r2SCANh run on bismuth selenoiodide (BiSeI) (Pnma, no. 62), lattice parameters and atomic positions from r2SCAN+rVV10 finished: theoretical direct band gap = 2.32 eV; vs lab value: BiSeI (Pnma): smallest direct gap 1.39 eV (film, room-temperature photoluminescence peak)
LC-ωPBE run on Cs2NaBiCl6 (Fm-3m), on the r2SCAN+rVV10 structure finished: theoretical direct band gap = 9.75 eV
HSEsol run on Pb2Nb2O3(SeO3)4 (C2/c) finished: theoretical direct band gap = 3.88 eV
G0W0 from PBE run on hexagonal GaInO3 (P63/mmc, no. 194), using the r²SCAN-relaxed structure finished: theoretical direct band gap = 3.57 eV; vs lab value: GaInO3 (β-Ga2O3 type, C2/m): band gap 3.3 eV (approximate)
revPBE+D3 run on gamma-silver iodide finished: theoretical direct band gap = 1.49 eV; vs lab value: band gap 2.8 eV (zincblende)
r2SCAN, corrected for spin-orbit coupling run on Cs2AgBiCl6 double perovskite (Fm-3m) finished: theoretical direct band gap = 2.23 eV
r2SCANh run on α-phosphorus sesquisulfide (Pnma, no. 62) finished: theoretical direct band gap = 3.54 eV
LDA run on PbVO3Cl (Pnma) finished: theoretical direct band gap = 1.95 eV; vs lab value: band gap 2.25 eV (powder, diffuse reflectance)
LDA run on copper aluminum ditelluride (CuAlTe2) (I-42d, no. 122) finished: theoretical direct band gap = 1.20 eV; vs lab value: band gap 2.06 eV (chalcopyrite, 300 K)
HSE06+D3 run on MgCs2Ge3Se8 (P212121, no. 19) finished: theoretical direct band gap = 2.44 eV; vs lab value: band gap 2.04 eV (orthorhombic)
revPBE+D3 run on cesium silver antimony chloride double perovskite finished: theoretical direct band gap = 2.40 eV
B3LYP run on Cs2Cd3Te4 (Ibam), on the r2SCAN+rVV10 structure finished: theoretical direct band gap = 2.81 eV; vs lab value: band gap 2.45 eV (direct)